According to PET-OMat-S (machine-learned potential), orthorhombic MnNi₂Cu (space group Cmmm) (-0.5% uniaxial strain along [100]) (remark: doubtful: it relaxed to a cell whose proportions differ from the given one's by over 8%) has a volume of 11.6 Å³ per atom.
According to GGA-PBE, rock-salt gallium nitride has a volume of 9.7 Å³ per atom. Experiment gives GaN (P63mc) a volume of 11.52 Å³/atom (diffraction).
According to GGA-PBEsol, trigonal Sr₃GeS (space group P3m1) has a volume of 34.0 Å³ per atom.
At the r²SCAN level, orthorhombic WAg (space group Pmma) shows a volume of 16.4 Å³ per atom.
According to GGA-PBE, tetragonal ordered In₀.₂₅Ga₀.₂₅Al₀.₅P (space group P4̄2m) (-2.4% uniaxial strain along [001]) has a volume of 21.9 Å³ per atom.
At the r²SCAN level, Sb2O3 (space group P-3m1) shows a volume of 14.0 Å³ per atom. When Sb2O3 (Fd-3m) is measured, the volume is 17.10 Å³/atom (diffraction).
According to GGA-PBEsol, monoclinic ordered In₀.₂Ga₀.₄Al₀.₄N (space group Cm) has a volume of 11.7 Å³ per atom.
At the GGA-PBE level, monoclinic TaCrCu₆ (space group P2₁/m) shows a volume of 13.2 Å³ per atom.
At the PET-OMat-S (machine-learned potential) level, tetragonal NbAl (space group P4/mmm) shows a volume of 17.0 Å³ per atom.
At the GGA-PBEsol level, monoclinic ordered Mg₀.₅Zn₀.₅O (space group Cm) (+2.4% uniaxial strain along [010]) shows a volume of 11.9 Å³ per atom.
According to PW91, orthorhombic ordered Al₀.₅Ga₀.₅P₀.₂₅Sb₀.₇₅ (space group Amm2) has a volume of 28.0 Å³ per atom.
According to GGA-PBEsol, orthorhombic BaNiSTe (space group Pmm2) (at 4 GPa) has a volume of 23.1 Å³ per atom.
At the GGA-PBEsol level, AlB3N2As2 (space group R3m) shows a volume of 11.0 Å³ per atom.
According to MACE-MPA-0 (machine-learned potential), L21 TiCo₂Sn (at 3 GPa) has a volume of 13.6 Å³ per atom. Experimentally, TiCo2Sn (Fm-3m) at ambient pressure has a volume of 13.96 Å³/atom (diffraction).
According to GGA-PBEsol, cubic Li₂HgBi (space group F4̄3m) has a volume of 22.1 Å³ per atom.
At the GFN1-xTB (tight binding) level, orthorhombic ordered Si₀.₅Sn₀.₅ (space group Pmma) (+1.5% biaxial strain in the (001) plane) shows a volume of 27.2 Å³ per atom.